Calculated properties

CrPdSb$_2$, (10$\bar{1}$0) slab, about 7 Å thick, with Si for the outermost Sb | GGA-PBE | work function φ 4.42 eV
GaMgN (P4/nmm, #129), (100) face, 4.8 Å film | PBEsol+D3(BJ) (remark: doubtful) | work function φ 4.17 eV
anduoite (ruthenium diarsenide), (100) face, 13.7 Å film | r²SCAN | work function φ 4.90 eV
CuSe, (110) film, about 8 Å thick, with Te for the outermost Se | GGA-PBEsol | work function φ 5.04 eV
RuSeTe (Pmn2$_1$, #31), (100) face, 5.9 Å film | GGA-PBE | work function φ 4.76 eV
α-molybdenum digermanide, (100) face, 6.3 Å film | r²SCAN | work function φ 4.84 eV
TiSeTe (P3m1, #156), isolated sheet, 2 layers | PBE+rVV10L (remark: doubtful) | work function φ 4.80 eV
AgCuAl (I4mm), (100) surface, 11.0 Å film | r²SCAN | work function φ 4.23 eV
W$_2$SnTiS$_4$Se$_4$, isolated sheet | r²SCAN | work function φ 5.74 eV
Al$_4$Sr (I4/mmm, #139), (100) face, 8.8 Å film | PBE+D3 | work function φ 3.73 eV [experiment: Al4Sr (body-centred tetragonal, I4/mmm): work function 3.05 eV (film, (001) face, UPS secondary electron cutoff)]
Al$_4$CuRu (I422, #97), (100) face, 6.0 Å film | vdW-DF-C09 | work function φ 4.18 eV
AlNb$_2$N$_3$ (C2/m, #12), (100) face, 14.0 Å film | GGA-PBEsol | work function φ 3.73 eV
PdPb2 (I4/mcm), (101) surface, 11.3 Å film | GGA-PBEsol | work function φ 4.09 eV
cubic BAs (F-43m), (110) surface, 5.1 Å film | r²SCAN | work function φ 5.70 eV
BiGaMg$_4$ (R$\bar{3}$m, #166), (11$\bar{2}$0) face, 7.0 Å film | GGA-PBE | work function φ 3.49 eV
bcc molybdenum, (110) face, 15.4 Å film | DFT-LDA | work function φ 4.86 eV [experiment: work function 4.95 eV ((110) face)]
HfSe, (11$\bar{2}$0) slab, about 9 Å thick | DFT-LDA | work function φ 3.87 eV
B20 CoGe (P213), (001) surface, 4.6 Å film | GGA-PBE | work function φ 4.27 eV
Mo$_2$Nb (Fmmm, #69), (010) face, 9.0 Å film | GGA-PBEsol | work function φ 4.55 eV
YB12 (Fm-3m), (001) surface, 11.2 Å film | GGA-PBE | work function φ 5.30 eV [experiment: YB12 (Fm-3m): work function 4.6 eV]
phi-In$_2$Ag, (101) face, 4.4 Å film | PW91 | work function φ 3.85 eV
SnSb (tin antimonide) (I$\bar{4}$m2, #119), (100) face, 8.9 Å film | GGA-PBE | work function φ 4.41 eV
CuZrSi$_2$ (P4/nmm, #129), (100) face, 3.7 Å film | GGA-PBEsol | work function φ 4.69 eV
NbTiSi$_4$ (Amm2, #38), (010) face, 7.0 Å film | GGA-PBE | work function φ 4.67 eV